DFT results

compound  space group  case  theory  remark  result  expt.
LaCu₂ (11-20) surface  P6/mmm, no. 191  10.7 Å film  GGA-PBEsol  -  density of states within about 0.2 eV of the Fermi level 0.803 states/eV per atom  -
Au  Fm-3m  (110) surface, 7.2 Å film  GGA-PBEsol  -  work function 5.04 eV  work function 5.2 eV (fcc, single crystal, (110) face)
Sb₄AsTe₄Br  -  neutral Sb vacancy (site 4 of 4) in a sheet, 20-atom cell  r²SCAN  -  calculated gap between filled and empty levels 0.000 eV  -
CuPt-ordered Ga₂PAs (11-20) surface  R3m, no. 160  7.8 Å film  LDA  -  ionization potential 5.28 eV  -
NbMoS₂Se₂  P-6m2, no. 187  In atom occupying a Nb lattice site, 1 in 4  r²SCAN+rVV10  doubtful: it includes the strain energy of another functional's geometry  substitution energy 3.86 eV  -
TiIrO₄  Cmmm, no. 65  neutral Ti-on-Ir antisite, 24-atom cell, from the pure elements  GGA-PBE  -  defect formation energy -6.76 eV  -
rutile TiO2  P42/mnm  neutral O vacancy, under -1% of biaxial strain in the (001) plane, 48-atom cell  HSE  -  calculated widest gap near the Fermi level 2.636 eV; calculated gap between filled and empty levels 0.000 eV; net spin moment of the cell 2 μB; largest spin moment on one atom 0.277 μB  undoped TiO2 (rutile, P42/mnm): band gap 3.05 eV (approximate)
Co₃Au  Pm-3m, no. 221  -  GGA-PBEsol  -  bulk modulus 209 GPa  -
ZrRuNiSi2  I-4m2  -  GGA-PBE  -  bulk modulus 183 GPa  -
zinc-blende GaP  F-43m  (110) surface, 5.8 Å film  rSCAN  -  ionization potential 5.75 eV  ionisation energy 5.95 eV ((110) face)
CoWP  Pnma  -  r²SCAN  -  volume 12.0 Å³ per atom  -
Zn2SeTe  R3m  -  LDA  -  volume 25.1 Å³ per atom  -